Simulation summary

According to GW (G0W0@PBE), half-Heusler TaFeSb [F-43m] has a calculated min. direct gap of 1.095 eV.
According to WC, CuKS3Zr [Cmcm] has a calculated min. direct gap of 0.588 eV. When it is measured, the band gap is 1.4 eV (powder, diffuse reflectance).
According to PBE, ScGa4AlN6 [P3m1] has an orientationally averaged effective hole mass (harmonic average) of 0.671 m_e.
According to r2SCAN, Zr2C [R-3m] (on the lattice of Ti2C) has a calculated electronic band gap of 0.00 eV.
According to EAM (force field), hexagonal close-packed ruthenium (biaxially strained by -1.6% in the (10-10) plane) has an average volume per atom of 13.4 Å^3/atom. Experiment gives unstrained Ru (P63/mmc) a volume of 13.57 Å³/atom (diffraction).
At the PET-OMat-S (machine-learned potential) level, NbO6Sr2Ti [P4/mmm] ((001) plane strained biaxially by -3%, remaining dimensions unchanged) shows a strain energy of 33.47 meV/atom and a mean in-plane normal stress in the tension-positive convention of -15.03 GPa.
At the PBEsol level, ordered Ta0.25Nb0.75N [C2] (C2-type order, 38% pairs of dissimilar atoms) shows a mean density of states in a window of roughly ±0.4 eV centred on E_F of 0.113 states/eV per atom and an E − E(C2 order, 50% unlike pairs) of -0.033 meV/atom.
At the PBEsol level, inverse perovskite lithium barium hydride shows a G_VRH of 43.22 GPa, a polycrystalline Young's modulus (Hill) of 96.36 GPa, an elastic tensor component C11 of 95.40 GPa, an elastic tensor component C12 of 14.85 GPa and an elastic tensor component C44 of 45.29 GPa.
At the PBEsol level, MnNi [Amm2] (uniaxial [010] strain of +3%) shows a maximum first-shell Mn–neighbour separation r_max of 2.583 Å and an average strain perpendicular to the loading direction of -0.772 %.
According to PET-OMat-S+D3(BJ) (machine-learned potential), Ag2K2SeTe [P4mm] (+2.4% strain along [001], no Poisson relaxation) has a lowest q = 0 optical phonon frequency ν_opt (minus sign if imaginary) of 33.92 cm⁻¹.
According to MACE-MPA-0 (machine-learned potential), CrMo3N4 [P-3m1] has a formation energy per atom of -0.41 eV/atom.
According to GFN1-xTB (tight binding), AlAsGaP [Cm] (uniaxial [100] strain of -1.5%) has an average volume per atom of 22.1 Å^3/atom.